Computed values

When NaAlGeSe4 in I-4 is calculated with HSEsol, the computed band gap is 2.95 eV. When the Cu-In-Sn compound Cu2In3Sn2 in No. 12 is calculated with HSE12, the computed band gap is 0.00 eV. When Ta5NbC3 (tantalum niobium carbide) in No. 157 (same cell size and shape as Hf5NbC3) is calculated with HSE06, the computed band gap is 0.00 eV. We ran SCAN on ScTiHf2Pd12 in I4/mmm and found that its computed band gap is 0.00 eV. We ran HSE03 on BrCr2ITe2 in No. 25 (in the ferromagnetic phase) and found that its computed band gap is 0.00 eV. We ran r2SCAN+D3(BJ) on C14H10Ga2Cl4O4 in P-1 and found that its computed band gap is 3.29 eV. When CsGeSbI6 in P312 is calculated with r2SCAN, the computed band gap is 2.62 eV. When Pb2CdO3 (lead cadmium oxide) in No. 139 is calculated with HSE06, the computed band gap is 2.06 eV. Experiment gives In3Al2P5 (alloy, P63mc) a band gap of 2.23 eV (nanostructure, 300 K, photoluminescence). When In3Al2P5 in R3m (-1% biaxial strain in the (11-20) plane) is calculated with GW (G0W0@PBEsol), the computed band gap is 1.49 eV. We ran HSE06 on Cs4Ca2Cl4IBr3 in Amm2 and found that its computed band gap is 5.46 eV. When Ge in P6/mmm is calculated with HSE06, the computed band gap is 0.00 eV. We ran BEEF-vdW on the Mn-Mo-Pt-Ni compound Mn2Mo3Pt2Ni3 in No. 123 and found that its computed band gap is 0.00 eV.